Au3 Cu2 (space group C2/m) | DFT (PBEsol) | density of states within about 0.4 eV of the Fermi level 0.292 states/eV per atom
Cu2 S3 Si1 (space group Imm2), -2.25% biaxial strain in (010), no Poisson relaxation | HSE06 hybrid DFT | theoretical band gap 1.35 eV; vs experiment: unstrained Cu2 S3 Si1 (Cc): band gap = 2.56 eV (powder)
Al1 K1 Se2 (space group I-42d) | r2SCAN meta-GGA | static dielectric constant 8.7
La2Ru2Zn (space group Immm) | DFT (PBEsol) (remark: without LO-TO splitting) | highest zone-center phonon frequency 223 cm-1
Tl2SiCl6 (space group Fm-3m) | WC | mean electron effective mass 0.49 m_e
Ge4 Mo1 W1 (space group Cmmm), at a pressure of 9 GPa | WC | density of states within about 0.2 eV of the Fermi level 0.239 states/eV per atom
Al1 In3 N2 P1 Sb1 (space group Cm) | r2SCAN meta-GGA | transverse speed of sound in a polycrystal 2.437 km/s | elastic Debye temperature 296.0 K
Sr2AuSb (space group P4/mmm) | r²SCAN+D3(BJ) | density of states within about 0.2 eV of the Fermi level 0.286 states/eV per atom | mean Fermi velocity 6.549 10⁵ m/s